DFT results

[DFT-HSE06] La2CoMnO6 (P21/c): high-frequency dielectric constant ε∞ = 5.87, index of refraction = 2.42, refractive index anisotropy (Δn) = 0.023, sub-gap reflectivity R = 0.173, electronic part of the polarisability (αel) = 17.5 Å³ per formula unit; vs lab value: electronic permittivity = 3.84 (monoclinic double perovskite, ceramic, 300 K, infrared reflectivity)
[DFT-HSE06] CaSO4·2H2O (C2/c): high-frequency dielectric constant ε∞ = 2.35, index of refraction = 1.53, refractive index anisotropy (Δn) = 0.015, sub-gap reflectivity R = 0.044, electronic part of the polarisability (αel) = 8.85 Å³ per formula unit; vs lab value: refractive index = 1.52 (gypsum, at 589 nm, single value), size of the birefringence = 0.00873 (gypsum, at 850 nm, 290 K, gamma minus alpha)
[DFT-HSE06] CaAlSiO4(OH) (P212121): high-frequency dielectric constant ε∞ = 2.93, index of refraction = 1.71, refractive index anisotropy (Δn) = 0.022, sub-gap reflectivity R = 0.069, electronic part of the polarisability (αel) = 7.98 Å³ per formula unit
[DFT-HSE06] Mo2Se3S (P3m1): high-frequency dielectric constant ε∞ = 12.3, index of refraction = 3.51, refractive index anisotropy (Δn) = 1.426, sub-gap reflectivity R = 0.310, electronic part of the polarisability (αel) = 22.6 Å³ per formula unit
[DFT-r2SCAN] Al1 Co2 Sb1 Ta2 (I-42d, #122): high-frequency dielectric constant ε∞ = 19.5, lattice contribution to the static dielectric constant = 10.2, index of refraction = 4.42, refractive index anisotropy (Δn) = 0.011, sub-gap reflectivity R = 0.398, electronic part of the polarisability (αel) = 20.2 Å³ per formula unit
[r2SCAN and r2SCAN+rVV10] GaSiAsTe (P3m1): high-frequency dielectric constant ε∞ = 9.67, lattice contribution to the static dielectric constant = 1.06, index of refraction = 3.11, refractive index anisotropy (Δn) = 0.451, sub-gap reflectivity R = 0.264, electronic part of the polarisability (αel) = 18.7 Å³ per formula unit
[DFT-HSE06] CaFe2O4-type CaGa₂O₄: high-frequency dielectric constant ε∞ = 3.80, index of refraction = 1.95, refractive index anisotropy (Δn) = 0.037, sub-gap reflectivity R = 0.103, electronic part of the polarisability (αel) = 8.27 Å³ per formula unit; vs lab value: CaGa2O4 (phase not stated): refractive index = 1.778 (at 589 nm, greatest principal value)
[r2SCAN+rVV10 and PBEsol+U] Cr1 In1 Se3 (Pnma, #62): high-frequency dielectric constant ε∞ = 9.02, lattice contribution to the static dielectric constant = 2.68, index of refraction = 3.00, refractive index anisotropy (Δn) = 0.353, sub-gap reflectivity R = 0.250, electronic part of the polarisability (αel) = 22.5 Å³ per formula unit
[DFT-HSE06] FeS2O6 (P-1): high-frequency dielectric constant ε∞ = 2.59, index of refraction = 1.61, refractive index anisotropy (Δn) = 0.107, sub-gap reflectivity R = 0.054, electronic part of the polarisability (αel) = 10.7 Å³ per formula unit
[DFT-r2SCAN] Sr5B4TeO14 (P4/mnc): high-frequency dielectric constant ε∞ = 3.09, lattice contribution to the static dielectric constant = 11.1, index of refraction = 1.76, refractive index anisotropy (Δn) = 0.030, sub-gap reflectivity R = 0.075, electronic part of the polarisability (αel) = 29.6 Å³ per formula unit
[r2SCAN+U and HSE06] erythrosiderite (K₂FeCl₅·H₂O): high-frequency dielectric constant ε∞ = 2.82, lattice contribution to the static dielectric constant = 4.27, index of refraction = 1.68, refractive index anisotropy (Δn) = 0.070, sub-gap reflectivity R = 0.064, electronic part of the polarisability (αel) = 21.2 Å³ per formula unit; vs lab value: refractive index = 1.75 (erythrosiderite, at 589 nm)
[r2SCAN+U+rVV10 and HSE06] Cl5 Co1 Tl3 (I4/mcm, #140) (remark: has imaginary modes): high-frequency dielectric constant ε∞ = 4.00, index of refraction = 2.00, refractive index anisotropy (Δn) = 0.047, sub-gap reflectivity R = 0.111, electronic part of the polarisability (αel) = 29.3 Å³ per formula unit, ωLO,max = 335 cm^-1
[DFT-HSE06] La2MgO4 (Cmce): high-frequency dielectric constant ε∞ = 4.19, index of refraction = 2.05, refractive index anisotropy (Δn) = 0.100, sub-gap reflectivity R = 0.118, electronic part of the polarisability (αel) = 11.8 Å³ per formula unit
[DFT-HSE06] Be2 Nd2 O7 Si1 (P-42₁m, #113): high-frequency dielectric constant ε∞ = 3.34, index of refraction = 1.83, refractive index anisotropy (Δn) = 0.037, sub-gap reflectivity R = 0.086, electronic part of the polarisability (αel) = 14.2 Å³ per formula unit
[r2SCAN+U and HSE06] Bi2FeTiO6 (P1): high-frequency dielectric constant ε∞ = 5.81, lattice contribution to the static dielectric constant = 35.3, index of refraction = 2.41, refractive index anisotropy (Δn) = 0.109, sub-gap reflectivity R = 0.171, electronic part of the polarisability (αel) = 19.0 Å³ per formula unit
[DFT-HSE06] Br2 Mn1 (R-3m, #166): high-frequency dielectric constant ε∞ = 3.65, index of refraction = 1.91, refractive index anisotropy (Δn) = 0.154, sub-gap reflectivity R = 0.098, electronic part of the polarisability (αel) = 9.05 Å³ per formula unit